Computed values

BiO2 (I41/amd, No. 141) by LDA => bulk modulus 116 GPa
TeS (P1), at 0.5 GPa by r2SCAN (remark: doubtful: it relaxed to a cell whose proportions differ from the given one's by over 8%) => volume 29.5 Å³/atom
GaInSb2 (R-3m, No. 166) by LDA => formation energy 0.02 eV/atom
L12 Pd3Y by rev-vdW-DF2 => density of states within about 0.2 eV of the Fermi level 0.516 states/eV per atom, mean Fermi velocity 4.374 10⁵ m/s, shear modulus (Hill average) 59.28 GPa, Young's modulus (Hill average) 155.4 GPa, elastic constant C11 193.0 GPa, elastic constant C12 109.0 GPa
CoNi6W (Fmmm, No. 69) by HISS => calculated band gap 0.00 eV
AlNi2Ti (Fm-3m, No. 225), ε_biax = +1.6% in the (001) plane by LDA => volume 12.2 Å³/atom
HfSiO4 (I41/amd) by GAM => volume 10.9 Å³/atom; vs expt.: volume 10.73 Å³/atom (diffraction)
Hf5MoCu2 (I4/mmm) by PBEsol => density of states within about 0.2 eV of the Fermi level 1.074 states/eV per atom
ScHfAs (P4/nmm) by HSEsol => density of states within about 0.2 eV of the Fermi level 0.568 states/eV per atom
Ni3PtS6 (R-3, No. 148), ordered R-3 structure with 50% unlike-atom pairs by PET-OMat-S (machine-learned potential) => shear modulus (Hill average) 41.07 GPa, Young's modulus (Hill average) 110.3 GPa, highest zone-centre vibration of the computed cell 361.2 cm⁻¹, energy relative to the R3 order -0.460 meV/atom, Poisson's ratio (Hill average) 0.343, longitudinal speed of sound in a polycrystal 5.366 km/s
PbMgSe2 (P4/mmm) by PBEsol => volume 24.9 Å³/atom
CoPd3Pt3 (R3m) by PBEsol => volume 14.3 Å³/atom